DFT results

ScGe2SbTe5 (space group #156) by LDA → directional harmonic mean hole mass ⟨1/mh*⟩⁻¹ 0.142 m_e
B2 nickel monoaluminide (space group #221) by PET-OMAD-S (machine-learned potential) → speed of sound (longitudinal, polycrystalline) 6.257 km s⁻¹, polycrystalline transverse sound velocity 3.178 km s⁻¹, Debye temperature derived from elastic moduli 466.7 K
Na4PtO4 (space group #87) by PBE → DOS within ~0.2 eV of EF 1.057 states/eV per atom
NbSeTe (space group #156) by r2SCAN → DOS within ~0.4 eV of EF 0.724 states/eV per atom
Sr2TiSnO6 (space group #25) by r2SCAN+D3(BJ)-ATM (remark: doubtful) → electron effective mass 1.13 m_e
SnSi2 (space group #74) by PBEsol → DOS within ~0.2 eV of EF 0.135 states/eV per atom, arithmetic mean of the Voigt and Reuss shear moduli 35.28 GPa, E_Hill 90.72 GPa
ordered Sn0.5Ge0.5Se0.25Te0.75 (space group #8) by r2SCAN → minimum first-shell distance around Ge 2.818 Å, longest Ge–neighbour distance in the first coordination sphere 3.396 Å
GdV2Ge2 (space group #139) by r2SCAN → DOS within ~0.2 eV of EF 0.365 states/eV per atom, spin polarization ratio near the Fermi energy 21.26 %, largest atomic spin magnetic moment 6.864 μ_B
VMn5Co4 (space group #123) by PET-OMat-S (machine-learned potential) → arithmetic mean of the Voigt and Reuss shear moduli 83.26 GPa, E_Hill 215.0 GPa, single-crystal elastic constant C11 254.5 GPa, single-crystal elastic constant C12 125.3 GPa, single-crystal elastic constant C13 128.7 GPa, single-crystal elastic constant C33 268.0 GPa
Fe2CoPd (space group #123), -3.6% [001] uniaxial strain by EAM (force field) → volume per atom 12.3 Å³/atom
ordered ZnSn0.5Ge0.5O3 (space group #146) by LDA → a 5.121 Å, lattice constant c 13.68 Å, calculated density 6.705 g/cm³, avg. NN distance rNN 1.935 Å, minimum first-shell distance around O 1.873 Å, longest O–neighbour distance in the first coordination sphere 2.298 Å
Si8C5Ge3 (space group #6), at p = 5 GPa by r2SCAN → DOS within ~0.4 eV of EF 0.167 states/eV per atom
O3-type sodium chromium disulfide by r2SCAN (remark: without LO-TO splitting) → maximum zone-center phonon frequency (no LO-TO splitting) 343 1/cm
tin(IV) selenide, freestanding sheet, +6% in-plane biaxial strain by PBE → electron affinity χ 5.72 eV
ZrPtS4 (space group #10), (100) biaxial strain, ε = -0.75% by r2SCAN+D3(BJ) → directional harmonic mean hole mass ⟨1/mh*⟩⁻¹ 0.640 m_e, strain energy 1.166 meV per atom, half-trace of the in-plane stress tensor (compression negative) -1.158 GPa
MnRu3Pt2Pd2 (space group #47) by PBEsol (remark: not the ground state) → formation enthalpy 0.01 eV/atom
GeSi2O6 (space group #21), (001) biaxial strain, ε = -0.5% by PBE → strain energy 0.254 meV per atom, half-trace of the in-plane stress tensor (compression negative) -0.546 GPa
Ba2ZrNbO6 (space group #225) by MACE-MPA-0 (machine-learned potential) → arithmetic mean of the Voigt and Reuss shear moduli 75.53 GPa, E_Hill 194.0 GPa, ΔE relative to P4/mmm -0.87 meV per atom, Poisson's ratio νH in the Hill approximation 0.284, speed of sound (longitudinal, polycrystalline) 6.361 km s⁻¹, polycrystalline transverse sound velocity 3.491 km s⁻¹
palladium by PBE → DOS within ~0.2 eV of EF 2.245 states/eV per atom, average Fermi velocity 2.749 10⁵ m/s, arithmetic mean of the Voigt and Reuss shear moduli 42.90 GPa, E_Hill 118.7 GPa, single-crystal elastic constant C11 201.2 GPa, single-crystal elastic constant C12 153.3 GPa [experiment: shear modulus 43.6 GPa (fcc, 298 K, annealed), Young's modulus 121 GPa (isotropic mean value), C11 227 GPa (fcc, 300 K), C12 173.5 GPa (single crystal)]
Be12Co (space group #139) by PBEsol → volume per atom 8.0 Å³/atom
magnetite (ferrosoferric oxide), (001) biaxial strain, ε = -2.4% by PBE (remark: not the ground state) → calculated density 5.072 g/cm³, avg. NN distance rNN 1.952 Å, minimum first-shell distance around Fe 1.923 Å, longest Fe–neighbour distance in the first coordination sphere 2.147 Å, strain perpendicular to the (001) plane 3.053 % [experiment: unstrained Fe3O4 (Fd-3m): density 5.2 g/cm³ (293 K)]
NdMn2Si2 (space group #139) by PBEsol → a 3.873 Å, lattice constant c 10.45 Å, calculated density 6.572 g/cm³, avg. NN distance rNN 2.481 Å, minimum first-shell distance around Nd 3.028 Å, longest Nd–neighbour distance in the first coordination sphere 3.253 Å [experiment: a = 4.011, c = 10.552 Å (diffraction)]
silicon dioxide (space group #70) by PBEsol → electron effective mass 0.52 m_e [experiment: SiO2 (amorphous): electron mass 0.5 m_e (film, tunnelling effective mass, thermally grown thin oxide, Fowler-Nordheim tunnelling)]
Pb5C3Ge2 (space group #160) by LDA → calculated density 9.877 g/cm³, avg. NN distance rNN 2.282 Å, a 3.310 Å, lattice constant c 64.71 Å, avg. 1NN shell distance (Pb site) 3.023 Å